Computed values

formula, space group, system, experiment, functional, remark, result
Mg2Cu, Fddd, "+2% strain along [010], no Poisson relaxation", -, PET-OMat-S (machine-learned potential), -, energy difference ΔE with respect to the unstrained lattice 2.033 meV per atom; longitudinal stress in uniaxial tension (+) or compression (−) 1.765 GPa
CoNiSi2, P4/mmm, -, -, GGA-PBEsol, -, V/N 10.7 Å^3/atom
antifluorite Na2S, -, -, volume = 23.39 Å³/atom (diffraction), DFT-LDA, -, V/N 22.0 Å^3/atom
Cs4InNbBr12, R-3m, -, -, GGA-PBE, doubtful, direction-averaged hole mass mh (harmonic mean) 2.329 mₑ
B1 MgO, -, +0.8% biaxial strain parallel to (001), "unstrained MgO (Fm-3m): volume = 9.35 Å³/atom (300 K, diffraction)", DFT-LDA, -, V/N 9.2 Å^3/atom
ordered Hf0.25Zr0.5Ti0.25S2, P-42m, -, -, GGA-PBEsol, doubtful, CBM effective mass 0.68 mₑ
Ti4Co5Pt, P4/mmm, +1% biaxial strain parallel to (001), -, GGA-PBE, -, mean density of states in a window of roughly ±0.2 eV centred on EF 0.968 states/eV per atom; mean in-plane stress σ∥ (positive = tensile) 3.000 GPa
LiPbAlBi2, Pmmm, +3.6% biaxial strain parallel to (001), -, GGA-PBEsol, -, computed bandgap 0.00 eV
ordered Hf0.75Zr0.25O2, Amm2, "-2.4% strain along [010], no Poisson relaxation", -, DFT-LDA, -, computed bandgap 4.37 eV
HfSi5C6, P3m1, -, -, GFN1-xTB (tight binding), -, V/N 12.1 Å^3/atom
Sc4GeO8, C2/m, -, -, MACE-MPA-0 (machine-learned potential), -, lowest optical-branch frequency at the BZ center (negative for an imaginary mode) 96.01 cm^-1
ordered BaTi0.5Zr0.5O3, P4/mmm, constrained to the Pb2TiZrO6 lattice, "unstrained BaTi0.5Zr0.5O3 (alloy, Pm-3m): band gap = 3.3 eV (diffuse reflectance)", GGA-PBE, -, computed bandgap 2.33 eV
Sn2HfS6, P-3m1, -1% biaxial strain parallel to (0001), -, GLLB-SC, -, direction-averaged hole mass mh (harmonic mean) 0.452 mₑ
C49 TiSi2, Cmcm, -, -, DFT-LDA, -, d_max from Si to its first coordination shell 3.087 Å
InCuO, Pma2, -, -, GGA-PBE, -, E_form -0.47 eV/atom
ordered In0.4Ga0.6N, R3m, -, -, GGA-PBEsol, -, bulk elastic modulus 160 GPa
TiPtSi2, Pmmm, -, -, GGA-PBEsol, without LO-TO splitting, top zone-centre optical mode 376 cm^-1
PbFCl-type SrFBr, -, -, -, GW (G0W0@PBE), -, computed bandgap 7.69 eV
WMoO6, P21, +3% uniaxial strain along [010], -, PBE0@PBE, -, computed minimum vertical band gap 3.544 eV
2H-ZnS, -, applied [11-20]–[1-100] shear of +3.6%, -, GGA-PBE, -, energy difference ΔE with respect to the unstrained lattice 2.528 meV per atom; tangential stress 1.145 GPa
Ba2TiSnO6, Amm2, -, -, GGA-PBEsol, -, d_max from O to its first coordination shell 2.088 Å
NbVS4, P-6m2, -, -, LDA (VWN), -, magnetic moment 0.11 μB/atom
In2PCl, R-3m, -, -, GGA-PBEsol, -, lattice constant a 4.049 Å; lattice parameter c 20.33 Å; theoretical density 5.110 g/cm3; average nearest-neighbor distance ⟨dNN⟩ 2.811 Å
WMo2N3, P-3m1, "-3% uniaxial strain along [1-100], other dimensions held", -, GGA-PBEsol, doubtful, energy difference ΔE with respect to the unstrained lattice 19.35 meV per atom
ordered Ba0.5Sr0.5HfO3, P4_2/mcm, -, -, GGA-PBE, -, V/N 14.4 Å^3/atom
HfTaTi2Si4, Pmmm, -, -, PET-OMAD-S (machine-learned potential), -, VRH shear modulus G 42.12 GPa; E_Hill 115.0 GPa; isotropic Poisson ratio (VRH) 0.365; longitudinal sound speed in the polycrystalline material 5.075 km s⁻¹; polycrystalline transverse sound velocity 2.340 km s⁻¹; θD from the mean sound velocity 316.1 K
Cs2FeNiF6, R3m, -, -, PBE+U, -, V/N 17.0 Å^3/atom
TiNi2Cu, Fm-3m, -, -, MS2, -, mean density of states in a window of roughly ±0.2 eV centred on EF 0.884 states/eV per atom; Fermi velocity averaged over the Fermi surface 3.430 10⁵ m/s
CdSn2O5, Cmcm, -, -, MACE-MPA-0 (machine-learned potential), -, lowest optical-branch frequency at the BZ center (negative for an imaginary mode) 55.89 cm^-1
L10 PdZn, P4/mmm, -, -, r²SCAN, doubtful; without LO-TO splitting, top zone-centre optical mode 204 cm^-1
AlRh2, I4/mmm, -, -, GGA-PBE, -, mean density of states in a window of roughly ±0.2 eV centred on EF 1.179 states/eV per atom; Fermi velocity averaged over the Fermi surface 2.934 10⁵ m/s
NaInPCl, P-6m2, -, -, SevenNet-0 (machine-learned potential), -, lowest optical-branch frequency at the BZ center (negative for an imaginary mode) -60.25 cm^-1